Calculated properties

trigonal Ga2AlSbAs2 (11-20) surface in P3m1, slab thickness = 8.2 Å / PBE+D3(BJ) / electron affinity: 4.05 eV
beta-RuP4 (001) surface, slab thickness = 11.6 Å / DFT-PBEsol / electron affinity: 4.80 eV
3R-WS2 in R3m, sheet, 1 layer / DFT (r2SCAN) / electron affinity: 3.85 eV
rhombohedral InAlN2 (11-20) surface in R3m, slab thickness = 6.6 Å / HSE06@PBE / electron affinity: 4.06 eV
rhombohedral LaAgF4 (11-20) surface in R-3m, slab thickness = 4.1 Å / HSE06@PBE / electron affinity: 2.60 eV
scheelite-type AgReO4 (001) surface, slab thickness = 11.3 Å / BLYP / electron affinity: 4.98 eV
wurtzite GaSb (10-10) surface in P63mc, slab thickness = 15.2 Å / DFT (r2SCAN) / electron affinity: 3.99 eV; vs experimental value: GaSb (cubic, F-43m): electron affinity 4.06 eV (300 K)
SiSn in P63mc, (11-20) surface, 8.5 Å film, hydrogen-capped / DFT (LDA) / electron affinity: 3.49 eV
cubic BAs in F-43m, (110) surface, 20.4 Å film / DFT-PBEsol / electron affinity: 4.86 eV
tetragonal Rb5H4Cl (001) surface in I4/mmm, slab thickness = 6.2 Å / DFT-PBE / electron affinity: 0.84 eV
Al4P3As in Cm, (010) surface, 3.9 Å film / HSE06@PBE / electron affinity: 3.42 eV
cuprite Cu2O (111) surface, slab thickness = 5.0 Å / PBE+U / electron affinity: 4.39 eV; vs experimental value: Cu2O (cuprite, Pn-3m): electron affinity 3.2 eV
NaLiSe in F-43m, (110) surface, 4.6 Å film / DFT-PBE (remark: doubtful: the cells may differ in a second way, such as a distortion that only some of them made, so their differences needn't come from the stated change) / electron affinity: 1.95 eV
tetragonal Sr2ZrTiO6 (100) surface in I4/m, slab thickness = 11.4 Å / DFT-PBE / electron affinity: 3.06 eV
3R-MoS2 in R3m, two-dimensional crystal, number of layers: 2 / DFT (LDA) (remark: doubtful) / electron affinity: 4.32 eV; vs experimental value: MoS2 (P63/mmc): electron affinity 4 eV
α-Bi2Se3, two-dimensional crystal, number of layers: 3 / DFT (LDA) / electron affinity: 5.18 eV